DFT (r2SCAN) run on TiIrGe [Pnma] finished: mean atomic volume = 15.2 Å³ per atom
DFT (r2SCAN) run on Ca2CuGe2Si [Fmmm] finished: mean atomic volume = 21.0 Å³ per atom
DFT (r2SCAN) run on NdMnPO [P4/nmm] finished: mean atomic volume = 17.5 Å³ per atom
r2SCAN+U+rVV10 run on CsIn2TiCl6 [C2/m] finished: mean atomic volume = 31.5 Å³ per atom
r2SCAN+U+rVV10 run on Cs3Tl3CrBr8 [C2/m] finished: mean atomic volume = 41.5 Å³ per atom
r2SCAN+U run on copper(II) fluoride [Pbcn] finished: mean atomic volume = 11.3 Å³ per atom [observed: CuF2 (P21/c): volume 11.45 Å³/atom (diffraction)]
r2SCAN+U run on CoU2O6 [P321] finished: mean atomic volume = 13.5 Å³ per atom
DFT (r2SCAN) run on RbThBS4 [P21/m] finished: mean atomic volume = 24.3 Å³ per atom
DFT (r2SCAN) run on SrIrGa2 [Pmmn] finished: mean atomic volume = 21.7 Å³ per atom
DFT (r2SCAN) run on Rb2LiAgF6 [Fm-3m] finished: mean atomic volume = 14.5 Å³ per atom
DFT (r2SCAN) run on Ba6PtAgAu [P-31c] finished: mean atomic volume = 47.9 Å³ per atom
r2SCAN+U run on rutile-type nickel(II) fluoride finished: mean atomic volume = 11.1 Å³ per atom [observed: volume 11.11 Å³/atom (diffraction)]
r2SCAN+rVV10 run on KRuCl4 [P-1] finished: mean atomic volume = 24.4 Å³ per atom
r2SCAN+rVV10 run on TaHTe2 [R3m] finished: mean atomic volume = 20.6 Å³ per atom
r2SCAN+rVV10 run on CsRbSiSeS2 [C2/m] finished: mean atomic volume = 32.2 Å³ per atom
DFT (r2SCAN) run on Mg3Pd4Pt3P2 [Cmmm] finished: mean atomic volume = 16.9 Å³ per atom
r2SCAN+U run on Ba2Zn2Ga2Cr7Sn2O22 [P-3m1] finished: mean atomic volume = 11.5 Å³ per atom
DFT (r2SCAN) run on Pt5Al3 [Pbam] finished: mean atomic volume = 14.5 Å³ per atom
DFT (r2SCAN) run on Sr2AuZn2 [C2/m] finished: mean atomic volume = 27.5 Å³ per atom
DFT (r2SCAN) run on TbCoH4 [Cmcm] finished: mean atomic volume = 8.2 Å³ per atom
DFT (r2SCAN) run on Y3Mg3CuAuGa [P-6] finished: mean atomic volume = 22.2 Å³ per atom
r2SCAN+U run on Zn3Mn2Ta4O16 [P1] finished: mean atomic volume = 11.5 Å³ per atom
DFT (r2SCAN) run on Nb2Ru5GaB2 [P4/mbm] finished: mean atomic volume = 12.8 Å³ per atom
DFT (r2SCAN) run on TbCoGa [Pnma] finished: mean atomic volume = 17.7 Å³ per atom
DFT (r2SCAN) run on TaNiRhPt [I-4m2] finished: mean atomic volume = 14.2 Å³ per atom
DFT (r2SCAN) run on FrSc5S8 [C2/m] finished: mean atomic volume = 23.3 Å³ per atom
DFT (r2SCAN) run on LaScTaIr2 [I-4m2] finished: mean atomic volume = 21.4 Å³ per atom
DFT (r2SCAN) run on Sc8FeCo2 [C2/m] finished: mean atomic volume = 19.2 Å³ per atom
DFT (r2SCAN) run on LaPtO3 [C2/m] finished: mean atomic volume = 13.6 Å³ per atom
r2SCAN+rVV10 run on TbHoCl3 [C2/m] finished: mean atomic volume = 25.2 Å³ per atom
DFT (r2SCAN) run on ZrTi7Ni5 [Imm2] finished: mean atomic volume = 14.6 Å³ per atom
DFT (r2SCAN) run on CuInHfS4 [Imma] finished: mean atomic volume = 20.6 Å³ per atom